Within PBEsol, Ta$_6$AlSn (space group Pm$\bar{3}$) is found to have a calculated band gap of 0.0 eV. Within HSE06+D3, CuS$_2$Cl (space group C222$_1$) (remark: doubtful: it relaxed to a cell whose proportions differ from the given one's by over 8%) is found to have a calculated band gap of 1.4 eV. HfSnSSe$_3$ (space group P3m1) (at 1 GPa) was studied in optB88-vdW, where its calculated band gap equals 0.2 eV. Within HSE06, K2GaH5 (space group P4/mmm) (on the lattice of K2AlH5) is found to have a calculated band gap of 2.1 eV. Within HSE06, PtCoO2 (space group R-3m) (at 10 GPa) is found to have a calculated band gap of 0.0 eV. Experiment gives PtCoO2 (delafossite 3R, R-3m) at ambient pressure a band gap of 0 eV (metallic, no gap). Within CAM-B3LYP, Sn$_2$TiS$_2$Se$_4$ (space group P$\bar{3}$m1) (+3% biaxial strain in the (0001) plane) is found to have a calculated band gap of 3.3 eV. LaCuOS (space group P4/nmm) (at 5 GPa) was studied in DD-RSH-CAM, where its calculated band gap equals 3.5 eV. In the lab, LaCuOS (P4/nmm) at ambient pressure shows a band gap of 3.1 eV. Within HSE03, ZrMoSe$_3$Te (space group P3m1) (+1% biaxial strain in the (0001) plane) is found to have a calculated band gap of 0.0 eV.